Computed values

[PET-OMAD-S (machine-learned potential)] AlSb [F-43m]: mean atomic volume = 29.2 Å³ per atom; vs expt.: volume = 28.86 Å³/atom (diffraction)
[DFT-PBEsol] Hf3ZrC2N2 [Pm]: mean atomic volume = 11.9 Å³ per atom
[DFT-PBE] MoVTi [Imma, #74]: mean atomic volume = 16.1 Å³ per atom
[DFT-PBE] GaAlNb4C2 [P-6m2, #187], 1:1 superlattice: mean atomic volume = 14.6 Å³ per atom
[DFT-PBE] AlGaSbAs [Pm, #6], 1:1 superlattice: mean atomic volume = 26.8 Å³ per atom
[PET-OMat-S (machine-learned potential)] ThBi3 [Pm-3m]: mean atomic volume = 30.8 Å³ per atom
[DFT-r2SCAN] BiRuO3 [R3c]: mean atomic volume = 12.1 Å³ per atom
[PET-OMat-S (machine-learned potential)] TiHfCN [Pm, #6], 2:2 superlattice: mean atomic volume = 11.1 Å³ per atom
[PET-MAD-S 1.6 (machine-learned potential)] tantalum [Im-3m, #229]: mean atomic volume = 18.1 Å³ per atom; vs expt.: volume = 18.06 Å³/atom (diffraction)
[DFT-PBE] Ga2AsP [P-4m2, #115]: mean atomic volume = 22.2 Å³ per atom
[SevenNet-0 (machine-learned potential)] In2Al2SbAs2P [Pmm2], 1 + 1 superlattice: mean atomic volume = 27.1 Å³ per atom
[DFT (LDA)] Hf2S2TeSe [P3m1], 1 + 1 superlattice: mean atomic volume = 23.0 Å³ per atom
[DFT-PBEsol] CrNF [Cmmm, #65]: mean atomic volume = 10.3 Å³ per atom
[PET-MAD-S 1.6 (machine-learned potential)] molybdenum: mean atomic volume = 15.8 Å³ per atom; vs expt.: volume = 15.59 Å³/atom (diffraction)
[DFT-PBEsol] NbTaScLaO8 [P1, #1], 2:2 superlattice: mean atomic volume = 12.2 Å³ per atom
[PET-OMat-S (machine-learned potential)] iridium: mean atomic volume = 14.5 Å³ per atom; vs expt.: volume = 14.15 Å³/atom (diffraction)